DFT results

PBEsol predicts that PtTe in R-3m has a unit-cell parameter a of 3.957 Å, a unit-cell parameter c of 19.91 Å, a crystal density of 11.91 g cm⁻³, a nearest-neighbor distance averaged over all atoms of 2.596 Å and a minimum nearest-neighbour distance of 2.596 Å. As measured, it has a = 3.958, c = 19.819 Å (295 K, powder X-ray diffraction).